Simulation summary

FeSi-type ruthenium monosilicide (space group P213) by r²SCAN → calculated minimum direct band gap 0.394 eV; vs expt.: band gap = 0.31 eV (activated resistivity)
Al4Te2SeS (space group P3m1) by PBEsol0 → calculated minimum direct band gap 2.726 eV
ordered Hf0.5Ti0.5O2 (space group I-4m2), P = 5 GPa by GW (G0W0 from PBE) → calculated minimum direct band gap 4.421 eV
aluminum nitride (AlN) (space group P63/mmc), +1.5% axial strain along [11-20] at fixed cross-section by PBE → calculated minimum direct band gap 4.664 eV; vs expt.: AlN (F-43m): smallest direct gap = 5.93 eV (film, spectroscopic ellipsometry)